Ba2Cu2O3 (C2/m, no. 12) by SG4 => V/N 20.5 A^3/atom
BaSr3Sn2O8 (Amm2, no. 38) by rigid-ion Morse (force field) => V/N 15.4 A^3/atom
Ti6BSb2 (P-62m, no. 189) by PET-OMat-S (machine-learned potential) => V/N 16.8 A^3/atom
Sn6TeSe3S4 (P1, no. 1) by DFT-PBEsol => V/N 26.7 A^3/atom
CuPt-ordered In0.5Ga0.5Sb by PET-OMAD-S (machine-learned potential) => V/N 31.6 A^3/atom
W3Mo2S5Se5 (Cm) by rVV10 => V/N 20.0 A^3/atom
Ti4Ge2AlPb (P2/m, no. 10) by DFT-PBEsol => V/N 18.4 A^3/atom
Cu2SnS3 (Cmc21, no. 36) by DFT-PBEsol => V/N 19.6 A^3/atom; vs lab value: Cu2SnS3 (Cc): volume 20.06 Å³/atom (293 K, diffraction)
Mg2ScTiRh2Pt2 (P-42m, no. 111) by hybrid DFT (HSE06) => V/N 15.4 A^3/atom
ScCu3Ga2 (P63/mmc) by MACE-MPA-0 (machine-learned potential) => V/N 14.8 A^3/atom
RbCrCl3 (C2/c, no. 15) by MACE-MPA-0 (machine-learned potential) (remark: not the ground state) => V/N 28.9 A^3/atom
CoCu4Al5 (C2/m) by PET-OMat-S (machine-learned potential) => V/N 13.7 A^3/atom